First-principles data

Task: estimate the CHGNet 0.3.0 (machine-learned potential) result for Nb5Si3 (No. 140) ((001) in-plane biaxial strain of +3%).
Answer: volume 16.6 A^3/atom
In the lab, unstrained Nb5Si3 (I4/mcm) shows a volume of 16.03 Å³/atom (diffraction).

Task: estimate the HSE03 result for In5AlP5As (No. 156) (uniaxial strain ε = +1.6% along [1-100]).
Answer: theoretical VBM–CBM gap 1.06 eV

Task: estimate the DFT (PBEsol) result for Sr4RhSbO8 (No. 12) (uniaxial strain ε = +1.5% along [010]).
Answer: strain energy Es 2.169 meV per atom and uniaxial stress (tension positive) 3.213 GPa

Task: estimate the DFT (PBE) result for B2 LuHg.
Answer: elastic stiffness constant C44 40.64 GPa, directionally averaged bare plasma frequency 5.137 eV, directionally averaged resistivity–mean free path product 12.14 10⁻¹⁶ Ω m², VRH Poisson's ratio 0.321, longitudinal wave velocity of the polycrystalline aggregate 2.923 km/s and polycrystalline transverse sound velocity 1.500 km/s

Task: estimate the PET-OMat-S (machine-learned potential) result for Cu3Au-type TiZn3.
Answer: lowest zone-center optical phonon frequency (negative if imaginary) 141.1 cm^-1

Q: What does DFT (PBE) give for CuAu-ordered GaP0.5As0.5 (No. 115) ((001) in-plane biaxial strain of -1%)?
A: The strain energy Es is 1.722 meV per atom and the average in-plane normal stress (+ tensile, − compressive) is -1.229 GPa.

Task: estimate the rVV10 result for YSc3InN5 (R3m) (+3.6% biaxial strain in the (0001) plane).
Answer: theoretical VBM–CBM gap 0.54 eV

Task: estimate the DFT (PBEsol) result for Mn2Pt3Ni3 (P4mm) (+3% uniaxial strain along [100], other dimensions held).
Answer: theoretical VBM–CBM gap 0.00 eV

Q: What does DFT (PBEsol) give for wurtzite AlAs (No. 186)?
A: The K0 is 72 GPa.
Measurements on AlAs (F-43m) find a bulk modulus of 74 GPa (X-ray diffraction in a diamond anvil cell).

Task: estimate the GFN1-xTB (tight binding) result for SiC (P3m1) (+3% uniaxial strain along [0001], other dimensions held).
Answer: orientationally averaged effective hole mass (harmonic average) 0.902 m₀, strain energy Es 13.72 meV per atom and uniaxial stress (tension positive) 12.62 GPa
Measurements on unstrained SiC (6H, P63mc) find a hole mass of 1 m_e (single overall value).

Q: What does r2SCAN meta-GGA give for wurtzite AlN (P63mc)?
A: The elastic Debye temperature θD is 967.0 K.
In experiments on it, the Debye temperature is 680 °C (wurtzite).

Task: estimate the DFT (PBEsol) result for MoCu (P4/nmm) (on the lattice of TiCu).
Answer: average nearest-neighbor distance 2.535 angstrom and mean distance between the molybdenum site and the 14 closest atoms 2.810 angstrom

Q: What does PBE+D3(BJ) give for Mo3ReS5Se3 (No. 156) ((0001) in-plane biaxial strain of -0.8%)?
A: The DOS within ~0.4 eV of EF is 0.250 states/eV per atom, the degree of spin polarisation around EF is 18.37 %, the maximum local spin moment is 0.328 μ_B, the strain energy Es is 1.555 meV per atom and the average in-plane normal stress (+ tensile, − compressive) is -1.681 GPa.

Q: What does DFT (PBE) give for InAlSb2 (P-4m2)?
A: The lowest zone-center optical phonon frequency (negative if imaginary) is 52.63 cm^-1.

Task: estimate the HSE06 hybrid DFT result for NaInW2O8 (No. 3).
Answer: theoretical VBM–CBM gap 4.45 eV

Task: estimate the PET-OMat-S (machine-learned potential) result for MnPt5Ni6 (P4/mmm).
Answer: elastic stiffness constant C44 106.6 GPa, VRH Poisson's ratio 0.322, longitudinal wave velocity of the polycrystalline aggregate 4.566 km/s, polycrystalline transverse sound velocity 2.338 km/s and elastic Debye temperature θD 330.6 K

Q: What does DFT (PBEsol) give for Sr2TiSnO6 (P4/mmm) (at 7.5 GPa) (remark: doubtful)?
A: The electron effective mass m* is 1.69 m₀.

Task: estimate the HSE06@PBE result for K2AgSbBr6 (Fm-3m) (at 2 GPa).
Answer: theoretical VBM–CBM gap 1.37 eV

Q: What does GW (G0W0 from PBE) give for 1T-HfS2 (+1% (0001) biaxial strain, out-of-plane dimension fixed)?
A: The theoretical VBM–CBM gap is 1.88 eV.
Experiment gives unstrained HfS2 (P-3m1) a band gap of 1.96 eV (indirect).

Q: What does DFT (PBEsol) give for BaCaTi2O6 (Imm2) (remark: doubtful)?
A: The orientationally averaged effective hole mass (harmonic average) is 1.375 m₀.

Q: What does DFT (PBEsol) give for MnMoN2 (P-6m2) (+2% biaxial strain in the (11-20) plane)?
A: The volume is 9.3 A^3/atom.

Q: What does DFT (PBEsol) give for Mn2As (No. 129)?
A: The magnetization M is 1.63 μB/atom.

Q: What does r2SCAN+D3(BJ) give for NbW3Se8 (No. 25) (uniaxial strain ε = -2% along [100])?
A: The a is 3.272 angstrom, the lattice parameter b is 12.98 angstrom, the unit-cell parameter c is 5.811 angstrom, the theoretical density is 8.589 g cm⁻³, the average nearest-neighbor distance is 2.530 angstrom and the shortest center-to-vertex distance in the Se coordination polyhedron is 2.527 angstrom.

Task: estimate the PBE0 result for In3Ga4As3Sb4 (No. 160).
Answer: theoretical VBM–CBM gap 0.00 eV